{"compound": "CuBS2", "space_group": "Pna21", "method": "hybrid DFT (HSE06)", "theoretical VBM–CBM gap [eV]": 3.30, "observed": "CuBS2 (I-42d): optical gap = 3.61 eV (at an unstated temperature, by diffuse reflectance, on a powder)"}
{"compound": "silver tetraiodozincate", "space_group": "I4̄", "method": "hybrid DFT (HSE06)", "theoretical VBM–CBM gap [eV]": 3.16}